{"compound": "AgInTe2", "space_group": "No. 113", "method": "DFT (PBE)", "V/N [Å³/atom]": 29.9, "measured": "AgInTe2 (I-42d): volume 33.02 Å³/atom (diffraction)"}
{"compound": "AgFe", "space_group": "No. 166", "system": "(10-10) plane strained biaxially by +1.6%", "method": "MACE-MPA-0 (machine-learned potential)", "V/N [Å³/atom]": 15.4}
{"compound": "Ca2KRbF6", "space_group": "No. 225", "system": "uniaxial strain ε = +3% along [001]", "method": "r2SCAN meta-GGA", "V/N [Å³/atom]": 17.9}
{"compound": "Sr2SiN2Cl2", "space_group": "C2/m", "method": "DFT-LDA", "V/N [Å³/atom]": 21.0}